{"formula": "ZrTi5Be2N2", "sg": "Amm2", "xc": "r2SCAN", "D_calc [g/cm3]": 4.76, "energy above the convex hull of competing phases [meV atom⁻¹]": 18, "cohesive energy per atom [eV atom⁻¹]": 5.56, "density of states at the Fermi energy [per eV per atom]": 0.75}
{"formula": "U3O8", "sg": "P-62m", "xc": "r2SCAN", "average voltage vs. Li down to 0.05 V [V]": 0.61, "capacity for lithium uptake on discharge to 0.05 V [mAh/g]": 509, "volumetric change when discharged against lithium to a 0.05 V cut-off [%]": 51}
{"formula": "VCrCl4", "sg": "#15", "xc": "r2SCAN+U", "maximum local magnetic moment [Bohr magnetons]": 3.45, "saturation magnetic polarisation Js [T]": 0.00, "ferromagnetic stabilization energy relative to the lowest competing magnetic order [meV per magnetic atom]": -18}
{"formula": "orthorhombic NiMo2B2", "xc": "PBE", "net magnetic moment μ [μ_B/atom]": 0.0}
{"formula": "CoCs3S3", "sg": "#63", "xc": "PBEsol", "maximum local magnetic moment [Bohr magnetons]": 2.26, "saturation magnetic polarisation Js [T]": 0.00, "ferromagnetic stabilization energy relative to the lowest competing magnetic order [meV per magnetic atom]": -17}
{"formula": "InKS2", "sg": "#122", "xc": "r2SCAN+rVV10", "theoretical minimum direct energy gap [eV]": 2.37}
{"formula": "Li4Ag2Ga", "sg": "Pmma", "xc": "r2SCAN+rVV10", "theoretical band gap [eV]": 0.0}
{"formula": "NbIBr3", "sg": "P-1", "xc": "r2SCAN+D4", "net magnetic moment μ [μ_B/atom]": 0.0}
{"formula": "Fe4YSb2", "sg": "#136", "xc": "r2SCAN", "V/N [Å³ per atom]": 18}
{"formula": "AlNi2Th", "sg": "#166", "xc": "r2SCAN", "D_calc [g/cm3]": 8.94, "energy above the convex hull of competing phases [meV atom⁻¹]": -8, "cohesive energy per atom [eV atom⁻¹]": 5.28, "density of states at the Fermi energy [per eV per atom]": 0.71}
{"formula": "LaKS2", "sg": "#164", "xc": "r2SCAN+rVV10", "V/N [Å³ per atom]": 29, "experiment": "LaKS2 (R-3m): volume = 28.79 Å³/atom (300 K, diffraction)"}
{"formula": "MgNiO2", "sg": "P4/mmm", "xc": "r2SCAN+rVV10", "net magnetic moment μ [μ_B/atom]": 0.0}
{"formula": "LiK2Sb", "sg": "#63", "xc": "HSE06", "net magnetic moment μ [μ_B/atom]": 0.0}
{"formula": "LuSF", "sg": "#129", "xc": "PBE", "V/N [Å³ per atom]": 16, "experiment": "LuSF (R-3m): volume = 18.72 Å³/atom (diffraction)"}
{"formula": "YPb2F7", "sg": "#1", "xc": "r2SCANh", "V/N [Å³ per atom]": 14}
{"formula": "FeTiAs", "sg": "#139", "xc": "r2SCAN", "D_calc [g/cm3]": 6.86, "cohesive energy per atom [eV atom⁻¹]": 4.77, "density of states at the Fermi energy [per eV per atom]": 0.48}
{"formula": "Au2Eu3", "sg": "#148", "xc": "r2SCAN", "D_calc [g/cm3]": 9.49, "energy above the convex hull of competing phases [meV atom⁻¹]": -9, "cohesive energy per atom [eV atom⁻¹]": 3.42, "density of states at the Fermi energy [per eV per atom]": 0.73}
{"formula": "Ni2Na2Cs3F12", "sg": "#8", "xc": "r2SCAN+U", "E_f [eV atom⁻¹]": -2.5}
{"formula": "LiO3", "sg": "#44", "xc": "HSE06", "theoretical band gap [eV]": 3.1}
{"formula": "Al6Ca2Sr3", "sg": "#187", "xc": "r2SCAN", "E_f [eV atom⁻¹]": -0.3}
{"formula": "WLi2S4", "sg": "#82", "xc": "r2SCAN", "net magnetic moment μ [μ_B/atom]": 0.0}
{"formula": "vacancy-ordered double perovskite SnRb2Cl6", "xc": "r2SCAN", "theoretical band gap [eV]": 3.0, "experiment": "optical gap = 4.42 eV (powder, diffuse reflectance)"}
{"formula": "Nb5Au7", "sg": "P-6m2", "xc": "r2SCAN", "D_calc [g/cm3]": 14.67, "cohesive energy per atom [eV atom⁻¹]": 4.78, "density of states at the Fermi energy [per eV per atom]": 0.45}
{"formula": "NiCdF5", "sg": "#15", "xc": "a study of an altermagnet's splitting in HSE06 (with r2SCAN+U's k-mesh correction)", "remark": "from a coarse k-mesh", "mean altermagnetic spin-splitting energy calculated with the HSE06 hybrid functional [eV]": 0.027}